Heusler LaAg2In: theory against experiment

### Volume
| source | value | notes |
|---|---|---|
| experiment | 22.90 Å³/atom | diffraction |
| SCAN | 23.07 Å³/atom | calculated |
| MACE-MPA-0 (machine-learned potential) | 24.02 Å³/atom | calculated |
| GGA-PBEsol | 22.44 Å³/atom | calculated |
| PET-OMAD-S (machine-learned potential) | 22.81 Å³/atom | calculated |
| OFR2 | 22.61 Å³/atom | calculated |
| GGA-PBE | 23.82 Å³/atom | calculated |
| vdW-DF-C09 | 22.56 Å³/atom | calculated |
| PET-MAD-S 1.6 (machine-learned potential) | 23.33 Å³/atom | calculated |
| LDA+U | 21.69 Å³/atom | calculated |
| HSE | 23.56 Å³/atom | calculated |
| WC | 22.52 Å³/atom | calculated |
| SevenNet-l3i5 (machine-learned potential) | 23.95 Å³/atom | calculated |
| r2SCAN+rVV10 | 22.91 Å³/atom | calculated |
| r²SCAN | 23.34 Å³/atom | calculated |

### Lattice constant a
| source | value | notes |
|---|---|---|
| experiment | 7.156 Å | diffraction |
| r²SCAN | 7.2 Å | calculated |
| GGA-PBEsol | 7.105 Å | calculated |
| GGA-PBE | 7.25 Å | calculated |